Computed values

HfZrS<sub>2</sub>Se<sub>2</sub> (No. 10) by rVV10 -> theoretical largest gap near E<sub>F</sub> 0.420 eV, theoretical HOMO-LUMO energy gap ΔE<sub>HL</sub> 0.420 eV
AgAlO2 (Pna21), Hf substituting for Al, 1 in 8 by HSE06 -> theoretical largest gap near E<sub>F</sub> 2.062 eV, theoretical HOMO-LUMO energy gap ΔE<sub>HL</sub> 0.000 eV; vs expt.: undoped AgAlO2 (Pna21): band gap 2.95 eV (powder)